DFT results

Cu3S2 (copper sulfide) [R32, rhombohedral]
functional: DFT (LDA)
average DOS within approximately ±0.2 eV of the Fermi level: 0.969 states/eV per atom

ordered Ta2.5Nb0.5C2 [P4/m, tetragonal], external pressure of 6 GPa
functional: BEEF-vdW
average DOS within approximately ±0.2 eV of the Fermi level: 0.420 states/eV per atom

Gd3Rb2TlS6 (gadolinium rubidium thallium sulfide) [C2/m, monoclinic]
functional: B1WC
largest on-site spin moment: 6.847 μ_B

ScLiSeTe [P3m1, trigonal]
functional: DFT-PBEsol
theoretical band gap: 0.86 eV

VRu3 intermetallic [Pm-3m, cubic]
functional: DFT-PBEsol
heat of formation: -0.07 eV/atom

Hg3Zn5S8 [P3m1]
functional: DFT-r2SCAN
density: 5.641 g/cc
mean distance to the closest neighbouring atom: 2.376 Å
a: 3.925 Å
unit-cell edge length c: 26.15 Å
average distance from the Hg site to its 4 nearest neighbors: 2.525 Å

Bi3Ni4PTe4 [P3m1, trigonal]
functional: rVV10
speed of sound (shear waves, polycrystal): 1.450 km s⁻¹
θ_D from elastic constants: 167.8 K

BaSrMgP2 [Cmc21]
functional: DFT-r2SCAN
lowest q = 0 optical phonon frequency ν_opt (minus sign if imaginary): 64.65 cm-1

K3In2Br5 (potassium indium bromide) [I4/mmm, tetragonal], [110], [001] shear strain component = +2.25%
functional: BLYP
strain energy: 0.330 meV/atom
shear stress component: 0.120 GPa

BaLa2TiO6 (barium lanthanum titanium oxide) [R3, rhombohedral]
functional: DFT-r2SCAN
heat of formation: -3.38 eV/atom

Mg2Hf2Pd intermetallic [I4/mmm, tetragonal]
functional: PET-OMAD-S (machine-learned potential)
mean atomic volume: 19.8 Å3/atom

Sr4Au2N [I4/mmm]
functional: DFT-HSE06
average DOS within approximately ±0.2 eV of the Fermi level: 0.367 states/eV per atom

Cs2PbBr2ClI [I4mm]
functional: TASK
hole effective mass (harmonic mean over directions): 0.408 m_0

ZrHf3CN3 [Pm-3m, cubic]
functional: SG4
average DOS within approximately ±0.2 eV of the Fermi level: 0.270 states/eV per atom

titanite-type CaGe2O5 [C2/c, monoclinic]
functional: DFT-r2SCAN
remark: without LO-TO splitting
highest-frequency Γ mode without LO–TO splitting: 876 cm-1

Sn3Pb2Si3 [P3m1]
functional: WC
mean atomic volume: 30.7 Å3/atom

B2 ruthenium monoaluminide [Pm-3m, cubic], -1.5% equibiaxial strain in (110)
functional: DFT-PBEsol
mean atomic volume: 12.9 Å3/atom
experimental value: unstrained RuAl (Pm-3m): volume = 13.39 Å³/atom (diffraction)

CsBrCl [C2/m, monoclinic]
functional: DFT-HSE06
maximum zone-centre phonon frequency ω_max of the modelled cell: 261.4 cm-1

Al4InNAs4 [Imm2, orthorhombic]
functional: PBE0+SOC
theoretical band gap: 1.90 eV

Ruddlesden-Popper Fe2Sr3O6 [I4/mmm, tetragonal]
functional: DFT-r2SCAN
remark: not the ground state
mean atomic volume: 13.8 Å3/atom

Ag2Tl intermetallic [Cm, monoclinic]
functional: r2SCAN+D4
mean atomic volume: 20.8 Å3/atom

ZrTa2PdZn2 [I4mm]
functional: PET-MAD-S 1.6 (machine-learned potential)
remark: doubtful: the cell and its end members may not have kept one structure
mixing enthalpy with respect to P4/mmm Zr3PdZn2 and P4/mmm Ta3PdZn2: 16.12 meV/atom

MnCaSi2O6 [R-3, rhombohedral], uniaxial [11-20] strain of -1%
functional: DFT-HSE06
remark: without LO-TO splitting
highest-frequency Γ mode without LO–TO splitting: 1100 cm-1

molybdenum mononitride [P6_3/mmc, hexagonal], +2.4% equibiaxial strain in (10-10)
functional: DFT-r2SCAN
mean atomic volume: 10.3 Å3/atom
experimental value: unstrained MoN (P63mc): volume = 10.01 Å³/atom (diffraction)